DFT results

Crystal & Space group & System & Theory & Remark & Result & experiment \\
\hline
SrAl2O4 & P21/m, monoclinic & - & r2SCAN meta-GGA & - & formation energy -3.32 eV per atom & SrAl2O4 (P21): formation enthalpy = -2325 kJ/mol (298 K, Barin's thermochemical tables) \\
Pu2Co & P-62m, hexagonal & +3.6% biaxial strain in the (0001) plane & SOGGA & - & net magnetic moment 3.41 μB per atom & - \\
ScTiCu2 & P4/mmm, tetragonal & - & DFT (PBEsol) & - & theoretical band gap 0.00 eV & - \\
PtReS4 & C2/m, monoclinic & - & rev-vdW-DF2 & - & volume 18.1 Å³ per atom & - \\
ScHfPd4Si2 & Amm2 & - & DFT-LDA & doubtful: it includes the strain energy of another functional's geometry & formation energy -0.93 eV per atom & - \\
Mg2CdHgSeTe3 & Pm & - & AM05 & - & volume 32.6 Å³ per atom & - \\
FeIr4Al3 & P4/mmm & - & WC & - & net magnetic moment 0.53 μB per atom & - \\
SnGeTe2 & P4/mmm, tetragonal & - & DFT-LDA & - & elastic constant C44 23.67 GPa; Poisson's ratio (Hill average) 0.207; longitudinal speed of sound in a polycrystal 3.984 km/s; transverse speed of sound in a polycrystal 2.422 km/s; elastic Debye temperature 262.2 K & - \\
MnFe5CoGe & P2/m, monoclinic & P2/m order with 32% unlike pairs & SevenNet-0 (machine-learned potential) & - & shear modulus (Hill average) 38.40 GPa; Young's modulus (Hill average) 105.7 GPa; highest zone-centre vibration of the computed cell 251.8 cm⁻¹; energy relative to the Pm order 0.227 meV/atom; Poisson's ratio (Hill average) 0.376; longitudinal speed of sound in a polycrystal 4.838 km/s & - \\
GdCu2Al3 & P6/mmm, hexagonal & - & DFT (PBEsol) & - & formation energy -0.45 eV per atom & - \\
Zn3CuO & Pm-3m, cubic & on the lattice of Ni3CuO & DFT (PBEsol) & - & Poisson's ratio (Hill average) 0.410; longitudinal speed of sound in a polycrystal 6.725 km/s; transverse speed of sound in a polycrystal 2.630 km/s; elastic Debye temperature 407.6 K & - \\
Cu2MgSiSSe3 & Cm, monoclinic & - & PET-OMat-S (machine-learned potential) & - & volume 21.5 Å³ per atom & - \\